{"formula": "Pb2SiGe3", "sg": "Cm", "xc": "r²SCAN", "volume [Å³/atom]": 27.8}
{"formula": "PbCoRuO6", "sg": "#149", "case": "at 6 GPa", "xc": "HSEsol", "volume [Å³/atom]": 10.4}
{"formula": "ilmenite-type SnCdO3", "case": "-2.4% biaxial strain in the (10-10) plane", "xc": "PET-MAD-S 1.6 (machine-learned potential)", "volume [Å³/atom]": 12.7}
{"formula": "Al2CdBa2O6", "sg": "#12", "xc": "r2SCAN+D3(BJ)-ATM", "volume [Å³/atom]": 15.6}
{"formula": "AlGaN2", "sg": "#160", "case": "at 2 GPa", "xc": "HSE06", "volume [Å³/atom]": 10.8}
{"formula": "AlB2N3", "sg": "#156", "xc": "r²SCAN", "volume [Å³/atom]": 7.4}
{"formula": "Hf2N", "sg": "R-3m", "xc": "OFR2", "volume [Å³/atom]": 15.2}
{"formula": "ZnBe3Se4", "sg": "#215", "case": "at 5 GPa", "xc": "HSE06", "volume [Å³/atom]": 17.4}
{"formula": "HgSe", "sg": "#160", "xc": "PET-MAD-S 1.6 (machine-learned potential)", "volume [Å³/atom]": 29.8, "lab value": "HgSe (F-43m): volume = 27.98 Å³/atom (diffraction)"}
{"formula": "AlB5P5As", "sg": "#6", "xc": "HISS", "volume [Å³/atom]": 13.1}
{"formula": "ZrGe", "sg": "#63", "case": "-3% biaxial strain in the (001) plane", "xc": "PBEsol", "volume [Å³/atom]": 17.7}
{"formula": "VLiI3", "sg": "#194", "xc": "B3LYP", "remark": "not the ground state", "volume [Å³/atom]": 40.1}
{"formula": "WMoTa4", "sg": "#65", "xc": "PET-OMat-S (machine-learned potential)", "volume [Å³/atom]": 17.4}
{"formula": "IBrCl2", "sg": "#2", "xc": "LDA", "volume [Å³/atom]": 28.4}
{"formula": "Hf2SSe2Te", "sg": "#156", "xc": "LDA", "volume [Å³/atom]": 23.7}
{"formula": "Zr2NiAg", "sg": "Fm-3m", "xc": "PBEsol", "volume [Å³/atom]": 17.8}